DFT results

formula & symmetry & system & observed & method & remark & result \\
\hline
bcc iron & #229 & - & shear modulus 82 GPa (polycrystal, electrolytic), Young's modulus 211.4 GPa (bcc), C11 237 GPa (bcc, 250 K), C12 141 GPa (α, single crystal), C44 114 GPa (single crystal, 300 K), Poisson's ratio 0.29 (α, 298 K) & SevenNet-0 (machine-learned potential) & - & shear modulus (Hill average) 55.55 GPa; Young's modulus (Hill average) 139.6 GPa; elastic constant C11 120.8 GPa; elastic constant C12 83.14 GPa; elastic constant C44 110.1 GPa; Poisson's ratio (Hill average) 0.257 \\
rhombohedral In$_{4}$GaAl$_{2}$As$_{7}$ & #160 & - & - & MACE-MPA-0 (machine-learned potential) & - & shear modulus (Hill average) 23.28 GPa; Young's modulus (Hill average) 61.38 GPa; elastic constant C11 94.60 GPa; elastic constant C12 40.10 GPa; elastic constant C13 32.96 GPa; elastic constant C33 106.2 GPa \\
B3 magnesium telluride & - & - & - & PBE+D3(BJ) & - & shear modulus (Hill average) 11.05 GPa; Young's modulus (Hill average) 30.05 GPa; elastic constant C44 15.72 GPa; transverse speed of sound in a polycrystal 1.716 km/s; elastic Debye temperature 178.2 K \\
orthorhombic MgFeCr$_{4}$O$_{8}$ & #44 & - & - & SevenNet-0 (machine-learned potential) & doubtful & shear modulus (Hill average) 34.75 GPa; Young's modulus (Hill average) 96.94 GPa; Poisson's ratio (Hill average) 0.395; longitudinal speed of sound in a polycrystal 6.695 km/s; transverse speed of sound in a polycrystal 2.790 km/s; elastic Debye temperature 421.8 K \\
trigonal In$_{2}$GaP$_{2}$Bi & #156 & - & - & PET-MAD-S 1.6 (machine-learned potential) & - & shear modulus (Hill average) 28.05 GPa; Young's modulus (Hill average) 72.03 GPa; elastic constant C11 99.10 GPa; elastic constant C12 37.36 GPa; elastic constant C13 30.33 GPa; elastic constant C33 106.2 GPa \\
tetragonal CsNaPb$_{2}$Cl$_{6}$ & #123 & - & - & PET-OMat-S+D3(BJ) (machine-learned potential) & - & shear modulus (Hill average) 10.11 GPa; Young's modulus (Hill average) 25.99 GPa; elastic constant C11 51.32 GPa; elastic constant C12 7.09 GPa; elastic constant C13 4.81 GPa; elastic constant C33 46.44 GPa \\
rhombohedral ScAl$_{5}$N$_{6}$ & #146 & - & - & GGA-PBEsol & - & shear modulus (Hill average) 94.94 GPa; Young's modulus (Hill average) 243.5 GPa; elastic constant C11 334.6 GPa; elastic constant C12 149.2 GPa; elastic constant C13 122.3 GPa \\
cubic niobium & #229 & - & shear modulus 37.5 GPa (bcc, polycrystal, 298 K, commercial purity), Young's modulus 103 GPa (bcc, 298 K), C11 246.5 GPa (bcc, single crystal, 300 K, adiabatic), C12 134 GPa, C44 28.7 GPa (single crystal, 300 K), Poisson's ratio 0.38 (annealed) & GFN1-xTB (tight binding) & - & shear modulus (Hill average) 35.87 GPa; Young's modulus (Hill average) 95.99 GPa; elastic constant C11 140.7 GPa; elastic constant C12 77.88 GPa; elastic constant C44 39.17 GPa; Poisson's ratio (Hill average) 0.338 \\
monoclinic TiTaWN$_{3}$ & #6 & - & - & MACE-MPA-0 (machine-learned potential) & - & shear modulus (Hill average) 133.9 GPa; Young's modulus (Hill average) 354.7 GPa; Poisson's ratio (Hill average) 0.324; longitudinal speed of sound in a polycrystal 6.441 km/s; transverse speed of sound in a polycrystal 3.287 km/s; elastic Debye temperature 506.4 K \\
tetragonal CdCo$_{3}$O$_{4}$ & #115 & - & - & PET-OMat-S (machine-learned potential) & not the ground state & shear modulus (Hill average) 25.99 GPa; Young's modulus (Hill average) 72.56 GPa; elastic constant C11 174.6 GPa; elastic constant C12 77.12 GPa; elastic constant C13 107.9 GPa; elastic constant C33 120.8 GPa \\
wurtzite indium nitride & #186 & - & C12 104 GPa (wurtzite, 300 K); InN (P63mc): C11 225 GPa (film, grazing-incidence inelastic x-ray scattering), C13 108 GPa (film, grazing-incidence inelastic x-ray scattering), C33 265 GPa (film, grazing-incidence inelastic x-ray scattering) & PET-OMAD-S (machine-learned potential) & - & shear modulus (Hill average) 48.49 GPa; Young's modulus (Hill average) 129.3 GPa; elastic constant C11 198.3 GPa; elastic constant C12 102.5 GPa; elastic constant C13 86.64 GPa; elastic constant C33 214.1 GPa \\
hexagonal MoSeTe & #186 & - & - & PBE+D3(BJ) & - & shear modulus (Hill average) 41.40 GPa; Young's modulus (Hill average) 98.71 GPa; elastic constant C11 159.2 GPa; elastic constant C12 34.42 GPa; elastic constant C13 15.63 GPa \\
tetragonal Al$_{2}$PAs & #115 & - & - & GGA-PBE & - & shear modulus (Hill average) 44.53 GPa; Young's modulus (Hill average) 111.2 GPa; elastic constant C11 141.5 GPa; elastic constant C12 27.06 GPa; elastic constant C13 53.21 GPa \\
tetragonal InY$_{2}$AlN$_{4}$ & #115 & - & - & GGA-PBEsol & - & shear modulus (Hill average) 43.77 GPa; Young's modulus (Hill average) 117.7 GPa; elastic constant C11 219.9 GPa; elastic constant C12 144.3 GPa; elastic constant C13 104.4 GPa \\
ZrSi4CGe4 & Imm2 & - & - & MACE-MPA-0 (machine-learned potential) & - & shear modulus (Hill average) 22.64 GPa; Young's modulus (Hill average) 61.78 GPa; Poisson's ratio (Hill average) 0.364; longitudinal speed of sound in a polycrystal 5.039 km/s; transverse speed of sound in a polycrystal 2.330 km/s; elastic Debye temperature 287.2 K \\
tetragonal BaHfFe$_{2}$Si$_{2}$ & #99 & - & - & SevenNet-0 (machine-learned potential) & - & shear modulus (Hill average) 32.94 GPa; Young's modulus (Hill average) 83.04 GPa; elastic constant C11 119.0 GPa; elastic constant C12 43.27 GPa; elastic constant C13 37.36 GPa; elastic constant C33 67.98 GPa \\
tetragonal ScInN$_{2}$ & #123 & at 6 GPa & - & GGA-PBE & - & shear modulus (Hill average) 123.1 GPa; Young's modulus (Hill average) 307.5 GPa; elastic constant C11 392.0 GPa; elastic constant C12 95.38 GPa; elastic constant C13 133.8 GPa \\
tetragonal MoFeIn & #107 & - & - & PET-OMat-S (machine-learned potential) & - & shear modulus (Hill average) 59.71 GPa; Young's modulus (Hill average) 155.7 GPa; elastic constant C11 204.9 GPa; elastic constant C12 93.50 GPa; elastic constant C13 108.7 GPa; elastic constant C33 165.1 GPa \\
orthorhombic PdCuSn$_{8}$ & #21 & - & - & PET-OMat-S (machine-learned potential) & - & shear modulus (Hill average) 15.43 GPa; Young's modulus (Hill average) 41.70 GPa \\
AlBNP & P3m1 & - & - & PET-MAD-S 1.6+D3(BJ) (machine-learned potential) & - & shear modulus (Hill average) 120.2 GPa; Young's modulus (Hill average) 289.9 GPa; elastic constant C11 364.9 GPa; elastic constant C12 73.27 GPa; elastic constant C13 54.87 GPa; elastic constant C33 383.6 GPa \\
cubic HfZr$_{3}$N$_{4}$ & #221 & - & - & MACE-MPA-0 (machine-learned potential) & - & shear modulus (Hill average) 125.0 GPa; Young's modulus (Hill average) 322.9 GPa; elastic constant C11 493.6 GPa; elastic constant C12 140.7 GPa; elastic constant C44 98.95 GPa \\
MgGeAs2 & Pna21 & - & - & PET-OMat-S+D3(BJ) (machine-learned potential) & - & shear modulus (Hill average) 24.74 GPa; Young's modulus (Hill average) 64.79 GPa; Poisson's ratio (Hill average) 0.309; longitudinal speed of sound in a polycrystal 4.644 km/s; transverse speed of sound in a polycrystal 2.440 km/s; elastic Debye temperature 279.1 K \\
hexagonal gallium phosphide & #186 & on the lattice of InP & unstrained GaP (F-43m): Young's modulus 142 GPa; unstrained GaP (zincblende, F-43m): shear modulus 58 GPa (isotropic polycrystal average) & r2SCAN+D3(BJ) & - & shear modulus (Hill average) 40.17 GPa; Young's modulus (Hill average) 79.73 GPa; elastic constant C11 82.43 GPa; elastic constant C12 0.74 GPa; elastic constant C13 -4.79 GPa \\
tetragonal NaCuSe & #129 & - & - & r²SCAN & - & shear modulus (Hill average) 23.34 GPa; Young's modulus (Hill average) 60.00 GPa; elastic constant C11 95.22 GPa; elastic constant C12 15.38 GPa; elastic constant C13 31.47 GPa \\
monoclinic Fe$_{3}$CoB$_{4}$ & #6 & - & - & PET-OMat-S (machine-learned potential) & - & shear modulus (Hill average) 144.0 GPa; Young's modulus (Hill average) 365.3 GPa; Poisson's ratio (Hill average) 0.269; longitudinal speed of sound in a polycrystal 8.017 km/s; transverse speed of sound in a polycrystal 4.510 km/s; elastic Debye temperature 749.9 K \\
tetragonal BaNi$_{2}$PAs & #99 & - & - & MACE-MPA-0 (machine-learned potential) & - & shear modulus (Hill average) 41.09 GPa; Young's modulus (Hill average) 105.6 GPa; elastic constant C11 154.3 GPa; elastic constant C12 24.15 GPa; elastic constant C13 62.38 GPa; elastic constant C33 132.0 GPa \\
trigonal Hg$_{6}$S$_{5}$Se & #156 & - & - & GGA-PBEsol & - & shear modulus (Hill average) 15.27 GPa; Young's modulus (Hill average) 42.12 GPa; elastic constant C11 79.70 GPa; elastic constant C12 51.08 GPa; elastic constant C13 42.21 GPa; elastic constant C33 91.13 GPa \\
rhombohedral Mn$_{3}$SeO$_{6}$ & #148 & - & - & CHGNet 0.3.0 (machine-learned potential) & - & shear modulus (Hill average) 39.56 GPa; Young's modulus (Hill average) 107.5 GPa; elastic constant C11 188.7 GPa; elastic constant C12 101.1 GPa; elastic constant C13 101.5 GPa; elastic constant C33 160.0 GPa \\
Ge4Se3S & Pm-3m & - & - & MACE-MPA-0 (machine-learned potential) & - & shear modulus (Hill average) 33.61 GPa; Young's modulus (Hill average) 85.68 GPa; elastic constant C11 159.7 GPa; elastic constant C12 15.16 GPa; elastic constant C44 18.98 GPa; Poisson's ratio (Hill average) 0.275 \\
cubic CdHgCo$_{4}$O$_{8}$ & #216 & - & - & CHGNet 0.3.0 (machine-learned potential) & - & shear modulus (Hill average) 17.43 GPa; Young's modulus (Hill average) 48.56 GPa; elastic constant C11 88.66 GPa; elastic constant C12 69.37 GPa; elastic constant C44 25.87 GPa; Poisson's ratio (Hill average) 0.393 \\
cubic MgZn$_{3}$Se$_{4}$ & #221 & - & - & SevenNet-0 (machine-learned potential) & - & shear modulus (Hill average) 31.17 GPa; Young's modulus (Hill average) 81.17 GPa; elastic constant C11 102.9 GPa; elastic constant C12 50.95 GPa; elastic constant C44 35.22 GPa; Poisson's ratio (Hill average) 0.302 \\
rhombohedral Sc$_{4}$YN$_{5}$ & #166 & - & - & MACE-MPA-0 (machine-learned potential) & - & shear modulus (Hill average) 150.1 GPa; Young's modulus (Hill average) 352.9 GPa; elastic constant C11 380.1 GPa; elastic constant C12 82.66 GPa; elastic constant C13 75.33 GPa; elastic constant C33 404.9 GPa \\